Computed values

Q: What does LAK give for IrPt3Si4 [Pm, No. 6] (remark: doubtful: it includes the strain energy of another functional's geometry)?
A: The formation energy is -0.65 eV per atom.

Task: estimate the HSE result for cubic SrTiO3 [Pm-3m] (+1.5% uniaxial strain along [111], other dimensions held).
Answer: theoretical smallest direct gap 3.699 eV
As measured, unstrained SrTiO3 (cubic perovskite, Pm-3m) has a smallest direct gap of 3.75 eV.

Task: estimate the PBE+D4 result for GaAl5As6 [Pmm2].
Answer: hole mass (harmonic mean over directions) 0.199 m_e

Task: estimate the GGA-PBE result for YReOs2Si2 [Cmmm].
Answer: density of states within about 0.2 eV of the Fermi level 0.718 states/eV per atom

Task: estimate the MACE-MPA-0 (machine-learned potential) result for Au2CuInSn4 [P2/m, No. 10].
Answer: bulk modulus 55 GPa

Q: What does SevenNet-0 (machine-learned potential) give for ordered SrHf0.5Ti0.5O3 [P4/mmm, No. 123] (+1% uniaxial deformation along [100])?
A: The energy relative to the unstrained cell is 0.977 meV/atom and the uniaxial stress, positive in tension is 2.346 GPa.

Q: What does LDA give for a two-dimensional crystal of GeSe (germanium selenide)?
A: The electron affinity is 4.51 eV.

Task: estimate the GGA-PBE result for Sr2AgAuSb2 [P-6m2, No. 187].
Answer: volume 29.0 Å³ per atom

Q: What does SevenNet-l3i5 (machine-learned potential) give for ideal β-cristobalite GeO2 [Fd-3m]?
A: The volume is 21.3 Å³ per atom.
As measured, GeO2 (P42/mnm) has a volume of 9.23 Å³/atom (diffraction).

Task: estimate the LDA result for PtCrO2 [C2/m, No. 12] (uniaxial ε_[001] = +3.6%, ε⊥ = 0).
Answer: magnetic moment 0.00 μB per atom

Task: estimate the PBE+U result for CsMnAuF6 [Imma, No. 74].
Answer: formation energy -2.32 eV per atom

Q: What does LDA give for CdZnSnO4 [Imma, No. 74] (-4.5% uniaxial deformation along [100])?
A: The energy relative to the unstrained cell is 10.32 meV/atom and the uniaxial stress, positive in tension is -5.944 GPa.